Benchmark for Gd3NiSi2 (Pnma)

Net moment: calculated: DFT (r2SCAN) 3.717 μB/atom | experiment: 3.6 μB/atom (by magnetisation measurements, on an annealed sample)
Density: calculated: DFT (r2SCAN) 7.25 g/cm³ | experiment: 7.27 g/cm³ (X-ray density, X-ray diffraction)
Volume: calculated: DFT (r2SCAN) 22.4 Å³/atom | experiment: 22.32 Å³/atom (diffraction)